First-principles data

As measured, undoped MgSiN2 (wurtzite-type superstructure, orthorhombic, Pna21) has a band gap of 5.6 eV (powder, X-ray absorption and emission spectroscopy). DFT-LDA gives a neutral Si vacancy in chalcopyrite MgSiN2 in I-42d (32-atom cell) a calculated max. energy gap near EF of 2.367 eV and a calculated E_gap (HOMO-LUMO) of 0.126 eV.